Crystal; Space group; System; expt.; Method; Remark; Result
Cs6ZnSnS6; No. 8; -; -; DFT (PBEsol); -; "unit cell dimension a 9.153 Å; unit-cell parameter b 13.68 Å; lattice parameter c 8.176 Å"
HfTi2; No. 12; -; -; DFT (PBE); -; electronic density of states near the Fermi level (within about 0.2 eV) 1.101 states/eV per atom
Sn2Pt2S3Se3Te2; No. 6; -; -; DFT (PBEsol); -; "average nearest-neighbor distance around Pt (CN = 6) 2.524 Å; average nearest-neighbor distance around Sn (CN = 6) 2.713 Å"
LiBeBO3; P-1; -; volume = 8.54 Å³/atom (293 K, diffraction); DFT (PBEsol); -; average volume per atom 8.5 Å³/atom
CaCo2As2; No. 139; neutral v_Ca, vs. pure elements, 25 atoms/cell; -; MACE-MPA-0 (machine-learned potential); -; defect formation enthalpy ΔHf 2.58 eV
ordered Mg0.5Zn0.5Te; No. 160; -; -; PET-OMat-S (machine-learned potential); -; average volume per atom 32.0 Å³/atom
HfSn3S8; No. 12; two-dimensional (2D) nanosheet, 2-layer slab; -; PBE+D3(BJ); -; cleaving energy 0.34 J m-2
Hf2Si; No. 140; (101) surface, 10.0 Å thick film; -; r2SCAN meta-GGA; doubtful: it includes the strain energy of another functional's geometry; γ_surf 2.32 J m-2